Crystal & Symmetry & measured & Method & Remark & Heat of formation [eV/atom] \\
\hline
HgCl$_2$ & Pnma & formation enthalpy = -55 kcal/mol, or -0.795 eV/atom (HgCl2 type, 298 K) & HSE06 hybrid DFT & it relaxed far from the starting structure & -0.74 \\
Rh$_3$Ti & Pm$\bar{3}$m & - & OFR2 & - & -0.64 \\
Al$_4$BaSe$_7$ & Pc & - & r2SCAN meta-GGA & - & -1.30 \\
HfCs$_2$F$_6$ & P$\bar{3}$m1 & - & LAK & - & -3.82 \\
Fe2P-type Pd$_2$Si & - & formation enthalpy = -240 kJ/mol (298 K) & HSEsol & - & -0.89 \\
CsScSe$_2$O$_6$ & Pnma & - & vdW-DF2 & - & -1.90 \\
double perovskite WNiBa$_2$O$_6$ & - & - & optB86b-vdW & - & -2.52 \\
Ni$_3$Nb & Pmmn & formation enthalpy = -130 kJ/mol, or -0.33 eV per atom (give or take 0.049, by calorimetry) & GGA-PBEsol & - & -0.33 \\